Calculated properties

[r2SCAN] sodium chloride: bulk modulus B = 28 GPa [experiment: bulk modulus 24 GPa (rock salt)]
[r2SCAN] TaMoO₄ in Cmmm, #65: bulk modulus B = 233 GPa
[r²SCAN+U] delafossite cuprous chromite: bulk modulus B = 170 GPa [experiment: bulk modulus 156 GPa (3-layer polytype, powder, synchrotron XRD in diamond anvil cell)]
[r²SCAN+rVV10] Rb2LiNbS4 in P-1: bulk modulus B = 21 GPa